Simulation summary

In the lab, CaMgSiO4 (Pnma) shows a volume of 12.20 Å³/atom (diffraction). Within r2SCAN meta-GGA, monticellite (CaMgSiO4) (Pnma) is found to have a V/N of 12 A^3/atom.
Within r2SCAN+U, Ag3NiF6 (P4/mmm) is found to have a V/N of 14 A^3/atom.
Pt5Mg3O8 (P-4m2, #115) was studied in r2SCAN meta-GGA, where its V/N equals 12 A^3/atom.
H3OCl3 (R3m, #160) was studied in r2SCAN+D4, where its V/N equals 22 A^3/atom.
Li5BrCl4 (Cmc21) was studied in GGA-PBE, where its V/N equals 22 A^3/atom.
Within r2SCAN meta-GGA, NiAuSnBi (P3m1) is found to have a V/N of 21 A^3/atom.
Fe3F10 (P-1, #2) was studied in GGA-PBE, where its V/N equals 15 A^3/atom.
Within r2SCAN meta-GGA, CaNiPt (Imma) is found to have a V/N of 17 A^3/atom.
Within GGA-PBE, CuNiHf2 (Pm, #6) (NM calculation) is found to have a V/N of 17 A^3/atom.
Within GGA-PBE, BiGa2ZnNi2 (P-3m1, #164) is found to have a V/N of 18 A^3/atom.
NiTi2As2 (P6_3/mmc, #194) was studied in GGA-PBE, where its V/N equals 16 A^3/atom.
lutetium(III) selenide (Pbcn, #60) was studied in r2SCAN+rVV10, where its V/N equals 26 A^3/atom.